{"compound": "Tl(10-10)/ZrSe3(001) stack", "method": "r2SCAN+rVV10 with HSE06 band edges", "remark": "this method failed a lab check: a barrier's change between two metals on one substrate", "Φ_Bn [eV]": 0.407, "Φ_Bp [eV]": 0.540}
{"compound": "Rb2S(110)/Cu3TaS4(110), fit 2", "method": "r2SCAN+rVV10", "W_sep [J m⁻²]": 0.992, "minimum atom–atom distance between film and substrate [Å]": 2.12, "interface dipole potential [eV]": -1.95}
{"compound": "Fm-3m NaF(100) on Pnma CaSc2O4(100), fit 2", "method": "r2SCAN+rVV10", "W_sep [J m⁻²]": 0.854, "minimum atom–atom distance between film and substrate [Å]": 2.14, "interface dipole potential [eV]": -0.315}
{"compound": "KYS2(10-14) on a RbLuS2(10-14) substrate", "method": "r2SCAN+rVV10 with HSE06 band edges", "valence-band offset (KYS2 minus RbLuS2) [eV]": -0.255, "conduction-band offset (KYS2 minus RbLuS2) [eV]": -0.236}
{"compound": "ZnSe(110) on an InPO4(112) substrate", "method": "r2SCAN+rVV10 with HSE06 band edges", "valence-band offset (ZnSe minus InPO4) [eV]": 2.69, "conduction-band offset (ZnSe minus InPO4) [eV]": 0.501}
{"compound": "Fm-3m Pt(100) on P4/nmm LaCuOSe(102)", "method": "r2SCAN+rVV10 with HSE06 band edges", "remark": "this method failed a lab check: a barrier's change between two metals on one substrate", "Φ_Bn [eV]": 1.92, "Φ_Bp [eV]": 0.700}
{"compound": "monolayer HfSe2/Nb2CS2", "method": "r2SCAN+rVV10", "energy per unit area to separate the interface into unrelaxed slabs [J m⁻²]": 0.277, "vertical distance between the monolayer and the surface [Å]": 3.32, "work function Φ of the contact [eV]": 5.79, "change in vacuum level upon adsorption of the 2D material [eV]": -0.118}
{"compound": "SrS(100)/PtS(001), fit 2", "method": "r2SCAN+rVV10", "W_sep [J m⁻²]": 0.339, "minimum atom–atom distance between film and substrate [Å]": 3.12, "interface dipole potential [eV]": -0.761}
{"compound": "orthorhombic tellurium(VI) oxide (TeO3)", "space_group": "#62", "method": "r2SCAN+rVV10", "cell volume per atom [Å³/atom]": 11.6, "experiment": "TeO3 (R-3c): volume = 11.35 Å³/atom (diffraction)"}
{"compound": "cubic GeTe(100) on a BaZrO3(100) substrate, fit 3", "method": "r2SCAN+rVV10 with HSE06 band edges", "valence-band offset (GeTe minus BaZrO3) [eV]": 2.59, "conduction-band offset (GeTe minus BaZrO3) [eV]": -1.81}
{"compound": "SnF3(100) on a Cu2CdSiTe4(001) substrate", "method": "r2SCAN+rVV10 with HSE06 band edges", "valence-band offset (SnF3 minus Cu2CdSiTe4) [eV]": -2.75, "conduction-band offset (SnF3 minus Cu2CdSiTe4) [eV]": 0.0835}
{"compound": "orthorhombic chromium boride Cr5B6", "space_group": "#65", "method": "DFT-PBEsol", "shear modulus μ [GPa]": 229, "Young's modulus E [GPa]": 554}